Calculated properties

We ran DFT (r2SCAN) on ordered BaZn₀.₅Cd₀.₅ [#225] (remark: without LO-TO splitting) and found that its highest zone-center phonon is 91 cm-1.
We ran r2SCAN+D3(BJ)-ATM+SOC on CuAuLa₂ [#6] and found that its density of states within about 0.2 eV of the Fermi level is 0.707 states/eV per atom and its mean Fermi velocity is 3.552 10⁵ m/s.
We ran DFT (r2SCAN) on RhCuMo₂ [#123] and found that its density of states within about 0.2 eV of the Fermi level is 0.975 states/eV per atom, its mean Fermi velocity is 3.648 10⁵ m/s, its Drude plasma energy (mean over directions) is 6.179 eV, its Drude plasma energy (in the basal plane) is 6.188 eV, its Drude plasma energy (along c) is 6.163 eV and its resistivity times mean free path, ρλ (mean over directions) is 6.471 10⁻¹⁶ Ω m².
When Ta2NbIr [Fm-3m] is calculated with DFT (r2SCAN), the density of states within about 0.2 eV of the Fermi level is 0.376 states/eV per atom, the mean Fermi velocity is 3.447 10⁵ m/s, the Drude plasma energy (mean over directions) is 3.430 eV and the resistivity times mean free path, ρλ (mean over directions) is 23.61 10⁻¹⁶ Ω m².
When ordered PbS₀.₂₅Se₀.₂₅Te₀.₅ [#160] is calculated with MACE-MPA-0 (machine-learned potential), the formation energy is -0.48 eV/atom.
When rammelsbergite (nickel diarsenide) is calculated with PET-OMat-S (machine-learned potential), the volume is 16.6 Å³/atom. Experimentally, it has a volume of 16.29 Å³/atom (diffraction).
When ordered Cs₀.₅KRb₀.₅AuP [#6] (-1% biaxial strain parallel to (001)) is calculated with PET-MAD-S 1.6 (machine-learned potential) (remark: without LO-TO splitting), the highest zone-center phonon is 298 cm-1.
We ran HSE12s on manganese copper nitride (Mn₃CuN) [#115] and found that its volume is 14.0 Å³/atom.
When strontium trisulfide (SrS₃) [#41] is calculated with WC, the theoretical band gap is 0.94 eV.
We ran LAK on alpha′-InAg₃ [#221] (uniaxial strain ε = +0.5% along [111]) and found that its density of states within about 0.2 eV of the Fermi level is 0.315 states/eV per atom and its mean Fermi velocity is 12.24 10⁵ m/s.
We ran sX-LDA on Hg2Pb2SSeTe2 [Cmm2] and found that its theoretical smallest direct gap is 1.253 eV.
We ran AM05 on GaRh₇ [#225] (uniaxial strain ε = +2.4% along [001]) and found that its density of states within about 0.2 eV of the Fermi level is 1.050 states/eV per atom, its energy relative to the unstrained cell is 6.365 meV/atom and its uniaxial stress, positive in tension is 6.357 GPa.
When ordered Mg₀.₇₅Zn₀.₂₅O [#65] is calculated with rMGGAC, the theoretical band gap is 4.36 eV.
When PbZn4Te3Se2 [C2/m] is calculated with PBEsol+D3(BJ) (remark: doubtful: it includes the strain energy of another functional's geometry), the formation energy is -0.22 eV/atom.
We ran SevenNet-l3i5 (machine-learned potential) on HgCaSe₂ [#166] (remark: without LO-TO splitting) and found that its highest zone-center phonon is 161 cm-1.
When ZrBaN₂ [#122] is calculated with OFR2, the hole mass (harmonic mean over directions) is 0.917 m_e.